First-principles data

Compound, Symmetry, System, Theory, Remark, Result, experiment
Ni12AlP3, P4/mmm, at 12 GPa, LDA, -, calculated bandgap energy 0.00 eV, -
MnSe (manganese selenide), "P-3m1, #164", -1% biaxial strain in the (0001) plane, LDA (VWN), -, largest atomic spin magnetic moment 3.843 μ_B, -
Cs2Te5, "C2/m, #12", -, HSE12s, -, calculated bandgap energy 1.21 eV, -
ZrPtS4, I41md, -, PBEsol, -, calculated bandgap energy 0.00 eV, -
Li3LuAs2, "P-3m1, #164", -, PBEsol, -, bulk elastic modulus 59 GPa, -
ScHfBi, "P4/nmm, #129", -, HSE06, -, "near-Fermi-level density of states (DOS, window half-width ≈ 0.2 eV) 0.570 states/eV per atom", -
C6H5ClN2O2, "Pc, #7", at 2 GPa, rVV10, -, V/N 9.5 Å³ per atom, "C6H5ClN2O2 (Pc) at ambient pressure: volume 11.31 Å³/atom (293 K, diffraction)"
PbCdSSe, R-3m, -, PET-MAD-S 1.6 (machine-learned potential), -, elastic modulus C44 31.92 GPa; Voigt-Reuss-Hill Poisson ratio ν_VRH 0.315; longitudinal sound speed in the polycrystalline material 3.628 km/s; transverse sound velocity vt of the polycrystalline aggregate 1.886 km/s; Debye temperature from elastic wave velocities 215.9 K, -
Hf3TiRh4Si4, Cm, -, r2SCAN, -, V/N 15.3 Å³ per atom, -
B19 VPt, -, +1.2% uniaxial strain along [100], PBEsol+DMFT, -, calculated bandgap energy 0.00 eV, -
AgS2TaO7, "Cmcm, #63", +0.8% biaxial strain in the (100) plane, rev-vdW-DF2, doubtful, effective mass of electrons 2.21 m_e, -
Hg2Zn5S5Se2, "R3m, #160", "+1.6% biaxial strain in the (0001) plane, other dimensions held", PBEsol, -, calculated bandgap energy 0.58 eV, -